Simulation summary

r²SCAN+rVV10 run on Ca2N (space group R-3m) finished: density ρ = 2.20 g/cm^3, E_compound − E_competing phases = -78 meV atom⁻¹, cohesive energy Ec = 4.01 eV atom⁻¹, electronic DOS g(EF) = 0.27 per eV per atom
r2SCAN run on SrIr2In2 (space group I4/mmm) finished: E_form = -0.43 eV atom⁻¹
HSEsol run on Al2MgS4 (space group Pnma, orthorhombic) finished: calculated min. direct gap = 3.99 eV, density ρ = 2.61 g/cm^3, E_compound − E_competing phases = -23 meV atom⁻¹; vs experiment: optical gap 4.33 eV (at 13 K, by optical absorption, on a single crystal)
r²SCAN+U run on RuCrCl6 (space group R3, rhombohedral) finished: net magnetic moment μ = 0.00 μB/atom
evGW0 from PBE run on Ca2C3 (space group C2/m, monoclinic) finished: lowest direct quasiparticle bandgap at the evGW₀ level = 2.48 eV
r²SCAN+U run on V3Fe2O8 (space group Cmc21, orthorhombic) finished: net magnetic moment μ = 0.00 μB/atom
HSE06 run on NaLuHf2O6 (space group Pmc21) finished: calculated min. direct gap = 6.64 eV
PBEsol run on AlBe4Cr (space group P63mc, hexagonal) finished: E_form = -0.11 eV atom⁻¹